1. K2EuGeSe5 (P21/c): optB88-vdW (remark: in its own antiferromagnetic order) magnetic moment 0.00 Bohr magnetons per atom
2. GdSi (Pnma, #62): PBE0 (remark: in its own antiferromagnetic order) magnetic moment 0.00 Bohr magnetons per atom [measured: saturation moment per atom 3.65 μB (single crystal, in a saturating field, 4.2 K, pulsed-field magnetization up to 40 T)]
3. covellite CuS: PBE0 magnetic moment 0.00 Bohr magnetons per atom
4. Ca3Cr2Si3O12 (Ia-3d, #230): RPBE (remark: in its own antiferromagnetic order) magnetic moment 0.00 Bohr magnetons per atom
5. Co3Al2Si3O12 (Ia-3d, #230): HSE06+D3 (remark: D3 may have made this false; in its own antiferromagnetic order) magnetic moment 0.00 Bohr magnetons per atom
6. BaFe2Se3 (Pnma, #62): AM05 (remark: in its own antiferromagnetic order) magnetic moment 0.00 Bohr magnetons per atom
7. perovskite RbCoF3: MS2 (remark: in its own antiferromagnetic order) magnetic moment 0.00 Bohr magnetons per atom
8. GdB6 (Pm-3m, #221): HSEsol (remark: in its own antiferromagnetic order) magnetic moment 0.00 Bohr magnetons per atom